First-principles data

crystal  symmetry  system  method  volume [Å³/atom]  lab value
Ca2Os2Si2C  C2/m  -  HSE  17.3  -
strontium magnesium tin silicide SrMg2SnSi  I4mm  -  SCAN+rVV10  24.9  -
cadmium selenide (CdSe)  Fm-3m  -  GGA-PBEsol  22.3  CdSe (P63mc): volume = 28.05 Å³/atom (diffraction)
Ir4Bi3SbP4  P1  -  PET-OMat-S (machine-learned potential)  20.0  -
intermetallic Sc2MoAl2Ga  C2/m  -  GGA-PBEsol  17.5  -
intermetallic Pt5Sn  P-62m  -  r2SCAN+D3(BJ)  15.8  -
InAl2NSb2  Cm  -  r2SCAN-L  22.9  -
platinum gold antimonide Pt6AuSb  Fm-3m  -  HSE  16.0  -
niobium tin sulfide NbSn3S8  P-3m1  at 2 GPa  HSE06+D3(BJ)  20.3  -
cubic perovskite strontium ferrate(IV)  -  -3% biaxial strain in the (110) plane  r²SCAN  10.7  -
thallium palladium fluoride TlPdF3  Pm-3m  -  MS0  15.8  -
fluorite-type AuIn2  -  -  GGA-PBEsol  23.3  volume = 22.91 Å³/atom (diffraction)
manganese tin selenide Mn2SnSe4  Cmmm  -  HISS  23.5  -
SnSSe  P21/m  -  r2SCAN+rVV10  24.8  -
β-diplatinum silicide  -  -  rMS-RPBEl  14.4  Pt2Si (I4/mmm): volume = 15.49 Å³/atom (diffraction)
lithium thallium aluminum fluoride LiTl2AlF6  Fm-3m  -  r²SCAN  13.5  -
Pb5C4Ge  I-4m2  -0.5% biaxial strain in the (001) plane  r²SCAN  21.1  -
sodium gallium arsenide NaGaAs  C2/m  at 3 GPa  rSCAN  21.7  -
gold boride Au2B  P63/mmc  -  GGA-PBEsol  14.1  -
intermetallic Fe2Co  I4/mmm  at 8 GPa  r²SCAN  11.1  -
lithium silver bromide LiAg4Br5  I4/m  -  r²SCAN  23.7  -
intermetallic NiAuIn  Imma  -  HSE  18.4  -
intermetallic V4NiZn  P4/mmm  -  GGA-PBEsol  12.5  -
calcium gallium silicide Ca2GaSi3  Pmm2  -  HSE  20.9  -
intermetallic TaNbIr4Al6  I4/mmm  -  HISS  14.2  -
Ge2N2O  Cmc21  -0.8% biaxial strain in the (001) plane  r²SCAN  13.6  unstrained Ge2N2O (Cmc21): volume = 13.68 Å³/atom (diffraction)
Al6PAs5  P-4m2  at 3 GPa  TM  21.4  -
In5AlAs3Bi3  P3m1  -3% uniaxial strain along [11-20]  GGA-PBEsol  31.6  -
intermetallic LaTiRh2Zn  I-4m2  -  r²SCAN  18.9  -
potassium zinc cadmium arsenide KZn2Cd2As3  R-3m  -  SevenNet-l3i5 (machine-learned potential)  25.5  -
titanium hafnium carbide Ti4HfC4  I4/m  -  OFR2  11.7  -
intermetallic MnCo2Al  Fm-3m  -1.2% biaxial strain in the (111) plane  GGA-PBEsol  10.9  -